1. ScAlN2 (R-3m): PBE average ε∞ 7.983
2. YCoO3 (R-3c), (11-20) surface, 7.9 Å film: LDA surface energy per unit area 1.62 J m-2
3. La2NiS4 (I4/mmm), (100)-oriented surface, 11.7 Å thin film: PW91 density of states N(E) averaged over approximately EF ± 0.2 eV 0.581 states/eV per atom, degree of spin polarisation around EF -46.36 %, maximum local spin moment 0.808 μB
4. SnGe5N8 (R-3m), point defect O_N (next to 4 Ge), 1 of 16 replaced: PBEsol substitutional energy -1.46 eV
5. Sb4SeSTe4 (Pm): LDA volume 28.9 Å3/atom
6. rock-salt yttrium arsenide: MACE-MPA-0 (machine-learned potential) volume 24.9 Å3/atom; vs lab value: volume = 24.21 Å³/atom (diffraction)
7. rutile-type cobalt fluoride, (100)-oriented surface, 9.2 Å thin film: PBEsol electron affinity 5.63 eV
8. KNaGe7 (P3m1), (11-20)-oriented surface, 6.3 Å thin film: PET-OMAD-S (machine-learned potential) surface energy per unit area 0.43 J m-2
9. HfTi3AuZn (Cm): WC density of states N(E) averaged over approximately EF ± 0.4 eV 0.748 states/eV per atom
10. SiPCl (P1), point defect Te_Cl, 1 of 10 replaced: r2SCAN+D4 calculated width of the largest electronic gap close to EF 0.514 eV, calculated electronic gap between occupied and empty levels 0.000 eV
11. InGa2AlAs4 (R3m), point defect Zn_Ga (site 1 of 4), 1 of 12 replaced: r2SCAN lattice constant a 4.080 Å, unit-cell parameter c 80.37 Å, average distance from the dopant site to its 4 nearest neighbors 2.469 Å, volume change per atom -0.172 %
12. In3GaAlP5 (Imm2), (010)-oriented surface, 4.0 Å thin film: rev-vdW-DF2 ionization energy 5.61 eV
13. MnFeP2S6 (C2): MACE-MPA-0 (machine-learned potential) (remark: doubtful: it includes the strain energy of another functional's geometry) heat of formation -0.32 eV per atom
14. CoAu3 (Pm-3m): LAK (remark: not the ground state) maximum local spin moment 2.037 μB
15. lead(II) bromide (R-3m), freestanding sheet, 1L: HSE06 electron affinity 4.00 eV
16. cadmium chloride, point defect v_Cl[0] in a sheet, in-plane strain εxx = εyy = +0.8%, 36 atoms per cell: HSEsol (remark: doubtful) ionization energy 5.51 eV
17. MgZn2O3 (Cm), point defect Cu_Mg (site 1 of 2), 1 of 6 replaced: PBE0 calculated electronic gap between occupied and empty levels 3.696 eV, total magnetization of the cell 1 μB, maximum local spin moment 0.776 μB
18. CdI2-type platinum dioxide, freestanding sheet, 2-layer stack: PBE+D3(BJ) ionization energy 6.92 eV
19. LaAuO2 (R-3m), (11-20)-oriented surface, 5.8 Å thin film: PBE electron affinity 1.89 eV
20. HfZrGe2O8 (I-4), point defect Zr_Ge[0] (site 1 of 2), relative to the pure elements, supercell of 24 atoms: rev-vdW-DF2 (remark: doubtful: it includes the strain energy of another functional's geometry) formation energy -4.81 eV
21. YScN2 (P4/mmm): r2SCAN+rVV10 elastic-constant Debye temperature TD 739.4 K
22. ilmenite-type nickel(II) titanate, (0001)-oriented surface, 18.1 Å thin film: PBEsol surface energy per unit area 1.49 J m-2
23. SrCa2F6 (I4/mmm), (100)-oriented surface, 7.8 Å thin film: HSE06@PBE calculated lowest direct bandgap 7.636 eV
24. Ru2RhCoAl4 (P4/mmm), point defect Mo_Ru, dopant: Mo, 12.5%: PBE lattice constant a 5.941 Å, unit-cell parameter c 2.997 Å, average distance from the dopant site to its 8 nearest neighbors 2.657 Å, volume change per atom 1.136 %